Simulation summary

GGA-PBEsol gives the (11-20) surface of ScNbC2 [R-3m] (9.6 Å film) a computed energy gap of 0.00 eV.
LDA predicts that the (11-20) face of ScTlS2 [P63/mmc] (5.6 Å thin film) has an electron affinity of 3.47 eV.
SevenNet-l3i5 (machine-learned potential) predicts that Co2Ni2CuPd3 [Pmm2] has a bulk modulus K of 171 GPa.
r²SCAN predicts that the (100) face of Li2Sn5 [P4/mbm] (5.1 Å thin film) (remark: doubtful: it includes the strain energy of another functional's geometry) has a γ_surf of 0.46 J m⁻².
GGA-PBE gives the (110) face of ZrTaC2 [P4/mmm] (6.9 Å thin film) a work function of 3.30 eV.
GGA-PBE predicts that KInTe2 [I4/mcm] has a V/N of 35.9 Å³ per atom. In the lab, it shows a volume of 33.53 Å³/atom (diffraction).
PBE+D3(BJ) predicts that a two-dimensional (2D) nanosheet of ordered HfS0.5Se0.5Te [Pm] (2-layer slab) has an energy of cleavage of 0.46 J m⁻².
RPBE gives the (110) surface of Ti2CoAl3 [P4mm] (8.2 Å film) a work function of 4.02 eV.
LDA predicts that a neutral H interstitial defect in AlBN2 [Pmc21] (supercell size: 64 atoms) has a total spin magnetic moment of the cell of 1 μ_B and a maximum spin magnetic moment on a single atom of 0.351 μ_B.
revPBE gives neutral P on the Ga site (next to 3 As and 1 P) in ordered Ga0.75Al0.25P0.5As0.5 [R3m] (32-site supercell, all Δμ = 0 relative to the elemental phases) (remark: doubtful) a formation energy of 2.27 eV.
LDA gives neutral interstitial As in In6PAs3Sb2 [P3m1] (supercell size: 36 atoms) an electronic DOS in a window of about ±0.4 eV centered on the Fermi energy of 0.434 states/eV per atom.
GGA-PBEsol gives PtCoOSe [R3m] a V/N of 13.5 Å³ per atom.
r²SCAN+D4 gives a two-dimensional (2D) nanosheet of ordered InTe0.25Se0.25S0.5 [Pm] (1-layer-thick film) (remark: doubtful) an E_vac − E_VBM of 5.86 eV.
GGA-PBE gives the (10-10) face of 1T-PtTe2 (7.0 Å thin film) an electronic DOS in a window of about ±0.2 eV centered on the Fermi energy of 0.176 states/eV per atom.
GGA-PBEsol predicts that B replacing Si in ordered Ge0.5Si0.5O2 [P21] (site fraction 1/4) has a total spin magnetic moment of the cell of 1 μ_B and a maximum spin magnetic moment on a single atom of 0.189 μ_B.
PET-OMat-S+D3(BJ) (machine-learned potential) gives a two-dimensional (2D) nanosheet of InS [C2/m] (1-layer-thick film) an energy of cleavage of 0.49 J m⁻².